[r2SCAN+U] CoF3 (space group R-3c), no spin: atomic volume = 10.0 Å^3/atom [measured: CoF3 (P321): volume = 12.25 Å³/atom (diffraction)]